First-principles data

Calculations on tetragonal Tl2Pb2FeO6 (thallium lead iron oxide) (I4/mmm) with DFT (PBE) yield an electronic DOS in a window of about ±0.4 eV centered on the Fermi energy of 0.386 states/eV per atom, a spin polarization ratio near the Fermi energy of -16.14 % and a max. atomic spin moment ms of 2.590 Bohr magnetons.

Measurements on CrAu4 (Au4X structure, I4/m) find an ordered moment of 3.2 μB (for Cr, literature magnetic measurement). Calculations on tetragonal Cr-Au compound CrAu4 (I4/m) (spins antiparallel between neighbouring (101) planes) with DFT (PBE) yield an electronic DOS in a window of about ±0.4 eV centered on the Fermi energy of 0.503 states/eV per atom, a max. atomic spin moment ms of 3.584 Bohr magnetons and an energy relative to the FM-initialized state of -11.40 meV per Cr atom.

With DFT (PBE), we obtain for spinel iron chromium sulfide (biaxially strained by -1.5% in the (001) plane, cell otherwise fixed) (remark: not the ground state; doubtful) an electronic DOS in a window of about ±0.4 eV centered on the Fermi energy of 0.675 states/eV per atom and a spin polarization ratio near the Fermi energy of -34.61 %.

With DFT (LDA), we obtain for CoWP (Pnma) (+1.2% shear strain between [010] and [001]) an electronic DOS in a window of about ±0.4 eV centered on the Fermi energy of 0.609 states/eV per atom.